Simulation summary

## Ag16Cd7RuSi8Te8Se24 (Cm)
r²SCAN+rVV10 results
ΔH_f: -0.3 eV atom⁻¹

## Ca7Mg2Sb2Te6 (#164)
r²SCAN+rVV10 results
ΔH_f: -1.6 eV atom⁻¹

## BaPdZn (P4/nmm)
PBEsol results
ΔH_f: -0.4 eV atom⁻¹

## CaPdGe3 (Pm-3n)
r2SCAN results
ΔH_f: -0.4 eV atom⁻¹

## Ca2AgZn3As4 (#164)
r2SCAN results
ΔH_f: -0.7 eV atom⁻¹

## NiPtSi (Pnma)
r2SCAN results
ΔH_f: -0.6 eV atom⁻¹

## Li2InGaSi2Te2Se6 (#1)
r²SCAN+rVV10 results
ΔH_f: -0.7 eV atom⁻¹

## In3Ti8O4Te8 (#123)
r2SCAN results
ΔH_f: -1.4 eV atom⁻¹

## NiAs-type BaO (P63/mmc)
r²SCAN+rVV10 results
ΔH_f: -2.8 eV atom⁻¹
experiment: BaO (Fm-3m): formation enthalpy = -553.5 kJ/mol

## Mg2Ta2Mo3N8 (#63)
r2SCAN results
ΔH_f: -1.0 eV atom⁻¹

## beta-Li3BN2
r2SCAN results
ΔH_f: -1.0 eV atom⁻¹
experiment: Li3BN2 (P42/mnm): formation enthalpy = -534.5 kJ/mol (high-temperature oxide melt drop solution calorimetry)

## CsRaBiTeO6 (#166)
PBEsol results
ΔH_f: -1.7 eV atom⁻¹

## Mg6TiO8 (#225)
r2SCAN results
ΔH_f: -3.0 eV atom⁻¹

## TaSe3 (#11)
r²SCAN+D4 results
ΔH_f: -0.8 eV atom⁻¹

## antiperovskite Ni3CuN, spin-restricted
r2SCAN results
ΔH_f: 0.0 eV atom⁻¹

## Ba2Ti6O13 (#12)
r²SCAN+U+rVV10 results
ΔH_f: -3.4 eV atom⁻¹

## Li2Mg3Al2Te2Se5 (#164)
r2SCAN results
ΔH_f: -1.1 eV atom⁻¹

## Ta3Au (#166)
r2SCAN results
ΔH_f: 0.0 eV atom⁻¹

## GaWO4F (#15)
r2SCAN results
ΔH_f: -2.3 eV atom⁻¹

## Pt3In2 (#62)
r2SCAN results
ΔH_f: -0.5 eV atom⁻¹

## K3Ir4P4 (#139)
r²SCAN+rVV10 results
ΔH_f: -0.6 eV atom⁻¹

## ScPtIn (#189)
r2SCAN results
ΔH_f: -1.0 eV atom⁻¹

## Mg10Ni3O16 (Cm)
HSE06 results
ΔH_f: -2.1 eV atom⁻¹

## ThC (#194)
PBEsol results
ΔH_f: -0.2 eV atom⁻¹
experiment: ThC (NaCl type, Fm-3m): formation enthalpy = -125 kJ/mol, or -0.648 eV/atom